Simulation summary

At the PET-OMat-S (machine-learned potential) level, Pt5Ni4 in I4/mmm shows a second-order elastic constant C44 of 102.8 GPa, a Poisson's ratio from the Hill-averaged bulk and shear moduli of 0.343, a polycrystalline longitudinal elastic wave velocity v_l of 4.400 km s⁻¹, a transverse sound velocity v_t of the polycrystalline aggregate of 2.150 km s⁻¹ and a Debye temperature from elastic constants of 300.8 K.
According to DFT-LDA, a Sc2PdSi2(100) slab in P4/mbm (thickness t = 12.6 Å) has a density of electronic states g(E) within roughly 0.2 eV on either side of the Fermi level of 0.668 states/eV per atom.
According to HSE06 hybrid DFT, a neutral Ge vacancy (site 2 of 13) in SnGe13 in P1 (28-atom cell) has a density of electronic states g(E) within roughly 0.4 eV on either side of the Fermi level of 0.152 states/eV per atom.
At the PET-OMat-S (machine-learned potential) level, Ca substituting for Sr (15-fold site) in Sr3PtSn3 in P-1 (1 in 12) shows a ΔE_sub of 0.04 eV.
At the PET-OMAD-S (machine-learned potential) level, a CdGaSbTe(11-20) slab in R3m (thickness t = 6.6 Å) shows a surface energy γ of 0.38 J m⁻².
According to DD-RSH-CAM, a neutral O self-interstitial (O(i)) in Sn2GeSiO8 in Imm2 (simulation box of 36 atoms) has a computed width of the largest electronic gap close to E_F of 5.695 eV and a computed energy separation between the highest filled and lowest empty states of 5.695 eV.
As measured, V5S8 (C2/m) has b = 6.65 Å (powder X-ray diffraction, on the paper's own axes). According to r2SCAN meta-GGA, V5S8 in C2/m (remark: doubtful) has a b lattice parameter of 6.691 angstrom.
At the optPBE-vdW level, the neutral Ag vacancy (V(Ag)) (next to 6 Ag, 1 Al and 7 Mg) in Mg3Ag4Al in R-3m (32-atom supercell, elemental reference states) (remark: doubtful: it includes the strain energy of another functional's geometry) shows a defect formation enthalpy ΔH_f of 0.60 eV.
At the GGA-PBEsol level, Fe3RhCo2 in P4/mmm shows a transverse sound velocity v_t of the polycrystalline aggregate of 3.116 km s⁻¹ and a Debye temperature from elastic constants of 458.2 K.
Experimentally, undoped Mg2CoH5 (P4/nmm) has a band gap of 2.0 eV (empty Mg p-states to valence band edge, X-ray absorption and emission). According to HSE06 hybrid DFT, a neutral H vacancy (site 2 of 2) in Mg2CoH5 in P4/nmm (32-atom cell) (remark: doubtful: the run may have ended in a false, metastable or unconverged electronic or spin state) has a computed width of the largest electronic gap close to E_F of 0.626 eV, a computed energy separation between the highest filled and lowest empty states of 0.000 eV, a net μ_spin per cell of 0.250 μ_B and a largest local spin magnetic moment μ_spin of 0.205 μ_B.
When bulk Ca2Nb2O7 (phase not stated) is measured, the band gap is 4.3 eV (powder). According to HSE06 hybrid DFT, a calcium pyroniobate(110) slab in C2/m (thickness t = 16.4 Å) has a computed energy gap of 5.42 eV.
At the MACE-MPA-0 (machine-learned potential) level, Au on the Ir site (Au(Ir)) in W6IrCo in Pm-3 (1 in every 4 substituted) shows a ΔE_sub of 1.60 eV.
According to PBEsol+D3(BJ), Ga4SiO8 in C2/m (remark: doubtful: it includes the strain energy of another functional's geometry) has a ΔH_f of -2.07 eV per atom.
According to PET-OMAD-S (machine-learned potential), a neutral Mg-on-Cu antisite defect (Mg(Cu)) (site 4 of 4) in Mg3YCu8 in Cm (36-atom supercell, elemental reference states) has a defect formation enthalpy ΔH_f of 0.48 eV.
According to GAM, Ta substituting for Nb (next to 6 Nb and 2 Ti) in TiNb8 in I4/mmm (1 in 24) has a ΔE_sub of 0.01 eV.
According to rev-vdW-DF2, Hg on the Al site (Hg(Al)) (8-fold site) in BaGa4Al3 in P4/mmm (1 in every 12 substituted) has a density of electronic states g(E) within roughly 0.4 eV on either side of the Fermi level of 0.300 states/eV per atom.
At the HSE06 hybrid DFT level, Mn3CdGe2 in P6/mmm shows a transverse sound velocity v_t of the polycrystalline aggregate of 2.487 km s⁻¹ and a Debye temperature from elastic constants of 305.0 K.
At the DFT-LDA level, Na2LiWO3F3 in R3 shows a mean atomic volume of 11.8 Å³/atom.
According to r2SCAN+D3(BJ), a two-dimensional structure of Mg2VI6 in C2/m (2-layer slab) has a net magnetic moment μ of 0.33 μB/atom.
According to rev-vdW-DF2, neutral Li at an interstitial site (Li(i)) in ordered Ge0.2Si0.8C in C2 (40-atom supercell, elemental reference states) (remark: doubtful: it includes the strain energy of another functional's geometry) has a defect formation enthalpy ΔH_f of 2.09 eV.
At the BEEF-vdW level, Cu2ZrS3 in P2_1/m shows a m_e* of 0.77 m₀.
According to HISS, a KLiMgO2(100) slab in C2/m (thickness t = 9.3 Å) has a computed direct gap E_g,dir of 4.758 eV.
According to HSE06 hybrid DFT, a Zr2Ni2GeSb(110) slab in I-42d (thickness t = 6.3 Å) has a computed energy gap of 0.00 eV.
At the MS0 level, a LiAuS2(100) slab in C2/m (thickness t = 10.1 Å) shows an IP of 6.19 eV.
At the r2SCAN+SOC level, a RuPtP(110) slab in F-43m (thickness t = 15.7 Å) (remark: doubtful) shows a density of electronic states g(E) within roughly 0.2 eV on either side of the Fermi level of 0.472 states/eV per atom.
According to GGA-PBEsol, a HfAuN(100) slab in I4/mmm (thickness t = 3.9 Å) has a surface energy γ of 1.40 J m⁻².
At the DFT-LDA level, Au on the Cu site (Au(Cu)) in Mg6Pd2Cu in P-3m1 (1 in every 4 substituted) (remark: doubtful: it includes the strain energy of another functional's geometry) shows a ΔE_sub of -1.22 eV.
According to HSE06 hybrid DFT, S substituting for P in In2PSb in P3m1 (1 in 9) has a ΔE_sub of -0.02 eV.
At the MACE-MPA-0 (machine-learned potential) level, a neutral O self-interstitial (O(i)) in titanium orthosilicate in P-42_1m (48-atom supercell, elemental reference states) shows a defect formation enthalpy ΔH_f of 2.45 eV.
At the r2SCAN meta-GGA level, K2HF in R-3m shows a m_e* of 0.57 m₀.
According to HISS, Br on the Te site (Br(Te)) in Sc2AsTe in R-3m (1 in every 7 substituted) has a density of electronic states g(E) within roughly 0.4 eV on either side of the Fermi level of 0.362 states/eV per atom.
At the HISS level, a Ba2HfSe4(100) slab in I4/mmm (thickness t = 5.1 Å) (remark: doubtful: it includes the strain energy of another functional's geometry) shows a surface energy γ of 0.31 J m⁻².